- (1 0 0)-oriented tetragonal In2GaAs2Sb surface (#119), 6.4 Å thick film: r2SCAN theoretical direct gap Eg,dir 0.588 eV
- (0 1 0)-oriented orthorhombic MgZnO2 surface (#26), 5.6 Å thick film: HSE06@PBE theoretical direct gap Eg,dir 3.802 eV; vs measured: MgZnO2 (alloy, P63mc): band gap 4.5 eV (film)
- KPF6 (R-3), (11-20) surface, 3.7 Å film: vdW-DF-cx theoretical direct gap Eg,dir 7.672 eV
- HgZn2S3 (Cmc21), (010) surface, 10.2 Å film: HSE12 theoretical direct gap Eg,dir 2.357 eV
- (1 0 0)-oriented orthorhombic Ag2SnTe3 surface (#36), 20.2 Å thick film: HISS theoretical direct gap Eg,dir 1.234 eV
- orthorhombic potassium cuprate(III) (#63), (1 0 0) face, 11.2 Å thick film: HSEsol theoretical direct gap Eg,dir 2.648 eV
- BiSb3S3Te3 (Pm), sheet, 1 layer: HSE06+D3 theoretical direct gap Eg,dir 1.490 eV
- (0 0 1)-oriented monoclinic ScBi3S6 surface (#11), 11.0 Å thick film: HSE06 theoretical direct gap Eg,dir 1.633 eV
- cubic MgTiIrGa (#216): GAM theoretical direct gap Eg,dir 1.122 eV
- (0 1 0)-oriented monoclinic CaLaCuTe3 surface (#11), 6.4 Å thick film: HSE03 theoretical direct gap Eg,dir 0.933 eV
- rhombohedral KIrSe2 (#166): LDA theoretical direct gap Eg,dir 0.934 eV
- Ga4BP4Sb, (11-20) thin film, thickness ≈ 8 Å, indices referred to the ordered cell: HSE06 theoretical direct gap Eg,dir 1.123 eV
- MgHg2ZnTe4 (R3m), (11-20) surface, 9.0 Å film: vdW-DF-cx theoretical direct gap Eg,dir 1.412 eV
- (1 0 0)-oriented orthorhombic Sc2InN3 surface (#59), 9.6 Å thick film: PBEsol theoretical direct gap Eg,dir 0.293 eV
- (1 0 0)-oriented orthorhombic CsBeF3 surface (#19), 7.2 Å thick film: PBEsol theoretical direct gap Eg,dir 6.356 eV
- (1 0 0)-oriented tetragonal InAl2P2As surface (#119), 6.0 Å thick film: HSE06 theoretical direct gap Eg,dir 1.322 eV